Computed values

At the r²SCAN level, monoclinic FePdNi4 [C2/m] shows a formation enthalpy of -0.05 eV/atom.

According to vdW-DF-cx, a Pb-for-Ag substitution in monoclinic Pd5Ag2 [C2/c] (25% Pb) has a density of electronic states g(E) within roughly 0.4 eV on either side of the Fermi level of 1.039 states/eV per atom.

According to PBEsol, the (110) surface of MnGaB [Cmmm] (11.1 Å film) has a net magnetization of 0.25 μ_B/atom.

At the HSE06 level, TiTaAl [P63/mmc] (remark: doubtful: it includes the strain energy of another functional's geometry) shows a formation enthalpy of -0.38 eV/atom.

According to HSE06, a (010)-oriented monoclinic PbGe2F6 surface [C2/m] (13.9 Å film) has an electron affinity χ of 1.87 eV.

At the r²SCAN level, a neutral Ni vacancy in Y2IrNi3 [R-3m] (24-atom cell) shows an average outward displacement of the defect's nearest neighbors of 0.039 Å and a maximum host-atom displacement Δr_max of 0.076 Å.

According to r²SCAN, Se substituting for As (site 2 of 4) in InGa2Al3As6 [R3] (1 in 24) has a lattice constant a of 7.032 Å, a unit-cell parameter c of 20.02 Å, an average distance from the dopant site to its 4 nearest neighbors of 2.602 Å and a relative change in mean atomic volume of 0.616 %.

According to HSE12s, a neutral B interstitial defect in tetragonal V2Pt3 [I4/mmm] (25-atom cell) has a density of electronic states g(E) within roughly 0.4 eV on either side of the Fermi level of 0.530 states/eV per atom.

According to vdW-DF, the (101) surface of CrIr [P4/mmm] (6.4 Å film) (remark: doubtful) has a net magnetization of 0.34 μ_B/atom.

At the HSE06 level, the (11-20) surface of CoCuSnBi [P3m1] (4.1 Å film) shows a work function Φ of 4.36 eV.

At the PBEsol level, Ge substituting for O in scheelite-type LuVO4 [I41/a] (1 in 16) shows a total spin moment per cell of 2 Bohr magnetons.

At the r²SCAN level, monoclinic Y2OS2 [P2_1/c] shows a calculated band gap of 2.95 eV.

At the optPBE-vdW level, a neutral O interstitial defect in hexagonal Zr3C2Si [P6_3/mmc] (36-atom cell, from the pure elements) (remark: doubtful: it includes the strain energy of another functional's geometry) shows an E_f of -3.08 eV.

According to PBEsol, Ag substituting for Cu in ScCuHfSe4 [Imma] (1 in 4) has a ΔE_sub of 0.25 eV.

At the LAK level, neutral S on the Ge site in tetragonal Sr4GeS5 [I4] (40-atom cell, from the pure elements) (remark: doubtful: it includes the strain energy of another functional's geometry) shows an E_f of 2.02 eV.

According to HSE06, a (100)-oriented monoclinic Si surface [P2_1/m] (14.2 Å film, hydrogen-capped) has a calculated band gap of 1.45 eV. Experiment gives bulk Si (diamond cubic, Fd-3m) a band gap of 1.17 eV (0 K, literature experimental gap versus temperature).